Computed values

rhombohedral ordered Mg0.5Zn0.5O (space group R3m) | HSE06 | theoretical minimum direct band gap 3.269 eV [observed: Mg0.5Zn0.5O (alloy, P63mc): band gap 4.5 eV (film)]
monoclinic ZnCd2SSe2 (space group Cm), +2% biaxial strain in the (100) plane, other dimensions held | r2SCAN | theoretical minimum direct band gap 1.194 eV
Pt2SnS6, 2D sheet | PBE | theoretical minimum direct band gap 1.954 eV
monoclinic Ag3KSe2 (space group C2/m), +3% biaxial strain in the (010) plane | B3LYP | theoretical minimum direct band gap 1.105 eV
orthorhombic ordered CaZr0.5Ti0.5O3 (space group Pmm2) | HSE06 | theoretical minimum direct band gap 4.884 eV
SiGe7 (space group Pmm2) | GFN1-xTB (tight binding) (remark: doubtful: the gap is so narrow that the bands may be crossed or inverted) | theoretical minimum direct band gap 0.102 eV
hexagonal PbSi4C7 (space group P-6) | HSE06@PBE | theoretical minimum direct band gap 0.743 eV
SnSi4C5 (space group P3m1), +3% uniaxial strain along [1-100] | rev-vdW-DF2 | theoretical minimum direct band gap 2.437 eV
SnGeSi2O8 (space group P3), +0.8% biaxial strain in the (0001) plane | r2SCAN | theoretical minimum direct band gap 4.173 eV
orthorhombic perovskite potassium metaniobate | LDA | theoretical minimum direct band gap 2.878 eV
trigonal lutetium(III) fluoride (space group P-3m1), -3.6% uniaxial strain along [0001] | GW (G0W0 from PBE) (remark: doubtful) | theoretical minimum direct band gap 7.248 eV
ScCu2AlO4 (space group P-3m1), on the lattice of ScCu2GaO4 | GW (G0W0 from PBE) | theoretical minimum direct band gap 3.680 eV
orthorhombic ordered Sc0.5In0.25Al0.25N (space group Cmmm), +2% uniaxial strain along [100] | HSEsol | theoretical minimum direct band gap 1.925 eV
paraelectric lithium metaniobate, +1% biaxial strain in the (0001) plane, other dimensions held | HSE06@PBE | theoretical minimum direct band gap 4.484 eV [observed: unstrained LiNbO3 (R3c): smallest direct gap 3.8 eV (single crystal, optical absorption)]
orthorhombic ordered Ga0.75Al0.25P0.5As0.5 (space group Pmm2), +1% uniaxial strain along [001] | PBE+D3 | theoretical minimum direct band gap 1.027 eV
marcasite-type RuSb2 (space group Pnnm) | RPBE (remark: doubtful: the gap is so narrow that the bands may be crossed or inverted) | theoretical minimum direct band gap 0.459 eV [observed: smallest direct gap 0.79 eV (orthorhombic marcasite-type, single crystal, along c, infrared reflectivity)]